At the PBEsol level, Cd2MnO4 [Fmmm] shows a lattice constant a of 5.141 Å, a lattice constant b of 5.143 Å, a lattice constant c of 11.90 Å, a density of 7.254 g/cm³ and a mean distance to the nearest neighbour of 1.966 Å. According to rev-vdW-DF2, ordered GeS0.125Se0.875 [Cm] (-0.75% axial strain in the [010] direction) has a lattice constant a of 8.867 Å, a lattice constant b of 7.667 Å, a lattice constant c of 10.96 Å, a density of 5.199 g/cm³, a mean distance to the nearest neighbour of 2.558 Å and a shortest distance from Se to its first shell of neighbours of 2.580 Å. According to PW91, cubic rubidium cadmium chloride has a volume of 29.4 Å³/atom. In the lab, RbCdCl3 (Pnma) shows a volume of 26.90 Å³/atom (diffraction). According to LAK, ordered MoSe1.25S0.75 [Cm] (+1% axial strain along [010] at fixed cross-section) has a computed band gap of 1.02 eV. According to rVV10, MnPS4 [C2/m] has a formation energy of -0.46 eV/atom. According to PBEsol, Cu2InGaO4 [P-3m1] (P = 6 GPa) (remark: doubtful) has a hole mass (harmonic mean over directions) of 2.908 m_e. According to PBEsol, MnCdB4H16 [Cmm2] (remark: doubtful) has an electron effective mass of 3.32 m_e. At the MACE-MPA-0 (machine-learned potential) level, PbSi3Ge4 [P-4m2] shows an elastic constant C44 of 26.92 GPa.